Computed values

Compound & Symmetry & Case & Functional & Remark & Result & measured \\
\hline
(11-20)-oriented TlAlPAs surface & P3m1, no. 156 & 10.3 Å slab & DFT-r2SCAN & - & electron affinity 4.3 eV & - \\
In2Ga2Al3P7 & I-4m2, no. 119 & - & revPBE+D3(BJ) & - & theoretical widest gap near the Fermi level 1.666 eV; theoretical gap between filled and empty levels 1.666 eV & - \\
stishovite (SiO2) & P42/mnm & (001) surface, 9.4 Å film & DFT (LDA) & - & ionization potential 7.0 eV & SiO2 (amorphous): ionisation energy = 9.4 eV \\
CoIr & P4/mmm, no. 123 & - & optB88-vdW & - & volume 13 Å³ per atom & - \\
(111)-oriented fcc Cu surface & - & 6.2 Å slab & RPBE & - & work function 4.5 eV & work function = 4.95 eV (fcc, (111) face) \\
WSeS & - & arsenic replacing selenium (As_Se) in a sheet, 8.33% As-doped & DFT-PBE & doubtful & work function 5.1 eV & - \\
NiBi2SnO6 & R3, no. 146 & neutral bismuth-site vacancy (V_Bi) (site 1 of 2), 30-atom supercell & DFT-PBEsol & doubtful & net spin moment of the cell 3 μB & - \\
(110)-oriented CoRhAl2 surface & P4/mmm, no. 123 & 8.3 Å slab & DFT-PBE & - & mean distance to the nearest neighbour 2.477 Å; distance between the film's outermost nuclei 6.341 Å; shortest distance between two atoms 2.402 Å & - \\